Computed values

crystal; space group; experiment; functional; enthalpy of formation [eV atom⁻¹]
ZnTe; F-43m; formation enthalpy = -28.1 kcal/mol (298 K); r2SCAN0; -0.7
NbCo3; P63mc; NbCo3 (phase not stated): formation enthalpy = -14.1 kcal/mol (298 K); BEEF-vdW, with its ensemble's spread; -0.1
CsCl-type rhodium aluminide; -; formation enthalpy = -212.7 kJ/mol (powder, direct synthesis calorimetry); RPBE; -1.1
Ba1 Cu1 F1 Se1; #129; -; MS2; -2.1
jalpaite (Ag3CuS2); -; -; RPBE; 0.0
Cs1 Dy1 Te3 Zn1; #63; -; vdW-DF3-opt2; -1.1
spinel ZFO; -; formation enthalpy = -1171.6 kJ/mol (298 K); PBE+D3; -1.3
orthorhombic silicon diselenide; -; formation enthalpy = -180 kJ/mol (298 K, thermochemical tables); optB88-vdW; -0.4
lead tetraborate; #31; formation enthalpy = -2858 kJ/mol (298 K); PBE+D3; -2.3
spinel germanium(IV) nitride; -; Ge3N4 (phase not stated): formation enthalpy = -65.3 kJ/mol (298 K); r2SCAN+D3; -0.1
iridium trisilicide; #186; -; r2SCAN+D3; 0.1
RbH2PO4; I-42d; formation enthalpy = -1569.7 kJ/mol (298 K); DFT-HSE06; -1.9
CeSi; Pnma; -; DFT-r2SCAN; -0.7
AuCd-type MoPt; -; -; optB88-vdW; -0.3
Cd1 Na2 S4 Sn1; #5; -; B3LYP; -1.0
zinc-blende cadmium selenide; #216; CdSe (hexagonal, P63mc): formation enthalpy = -144.8 kJ/mol (298 K); r2SCAN0; -0.9
monazite-(Nd) (neodymium orthophosphate); -; formation enthalpy = -1965 kJ/mol (monazite, powder, 298.15 K, high temperature drop solution calorimetry); r2SCAN+rVV10; -3.3
lithium orthoborate; #14; -; DFT-PBEsol; -2.3
Ba2TiO4; P21/c; formation enthalpy = -2243 kJ/mol, or -3.321 eV per atom; BEEF-vdW, with its ensemble's spread; -3.1
trinickel phosphide; #82; formation enthalpy = -47.83 kcal/mol (298 K); DFT-r2SCAN; -0.4
pyrite-type osmium disulfide; -; formation enthalpy = -35 kcal/mol (298 K); DFT-r2SCAN; -0.5
Magnéli phase V5O9; -; formation enthalpy = -3380.4 kJ/mol (298 K); DFT-PBEsol; -2.4
alpha-beryllium sulphate; -; formation enthalpy = -286 kcal/mol (298 K); B3LYP; -1.9
α-SnS; Pnma; formation enthalpy = -100 kJ/mol, or -0.518 eV/atom (298 K); BLYP; -0.5
In2Te3; Imm2; In2Te3 (F-43m): formation enthalpy = -47 kcal/mol (298 K); DFT-r2SCAN; -0.4
AlB2-type niobium diboride; -; formation enthalpy = -251.2 kJ/mol (298 K); DFT-r2SCAN; -0.8
demicheleite-(I) (bismuth sulfide iodide); -; formation enthalpy = -116.3 kJ/mol (powder, 298 K, decomposition pressure measurements); BEEF-vdW; -0.4
Ba1 Co1 F4; #36; -; DFT-r2SCAN; -3.2
cubic perovskite thallium manganese chloride; -; -; BLYP; -1.2
Na6 O1 S8 Si3; #14; -; MS2; -1.3
perovskite cesium calcium chloride; -; -; SCAN; -2.6
Ga2 Y1; #191; formation enthalpy = -204 kJ/mol (give or take 0.024, by direct synthesis calorimetry); r2SCAN0; -0.8